How well do first-principles methods describe C3H2AgN3O3 (P21/c)?

Volume: calculated: r2SCAN+rVV10 10.39 Å³/atom | measured: 10.84 Å³/atom (123 K, diffraction)